Within rSCAN, rock-salt VN [Fm-3m] is found to have a mean atomic volume of 8.6 Å^3/atom. In experiments on it, the volume is 8.79 Å³/atom (diffraction).
Within PBE+D3(BJ), HfSSe [P2/m] (+0.5% uniaxial strain along [001]) is found to have a distance from S to its farthest first-shell neighbor of 2.544 Å and an average Poisson strain of -0.084 %.
Cu3PTe4 [I-42m, no. 121] (+2% (100) biaxial strain, out-of-plane dimension fixed) was studied in DFT-r2SCAN, where its electronic DOS in a window of about ±0.2 eV centered on the Fermi energy equals 0.186 states/eV per atom, its strain energy equals 7.413 meV/atom and its ⟨σ_∥⟩ (tension positive) equals 2.327 GPa.
Within PBEsol+SOC, fluorite CdF2 [Fm-3m] (-4.5% uniaxial strain along [110], other dimensions held) (remark: doubtful) is found to have a hole effective mass m_h* harmonically averaged over directions of 2.827 m₀.